At the PBEsol level, trigonal SbI3 shows a lattice constant a of 7.425 Å and a unit cell dimension c of 20.655 Å. Experimentally, it has a = 7.47 Å (hR8).

According to LDA, β-GeS2 (space group No. 14) has a lattice constant a of 6.619 Å, a b of 15.979 Å, a unit cell dimension c of 10.953 Å and a lattice angle β of 91.05 degrees. In experiments on it, a = 6.695, b = 16.037, c = 11.423 Å (monoclinic layered, single crystal, 300 K, single-crystal X-ray diffraction, on the paper's own axes).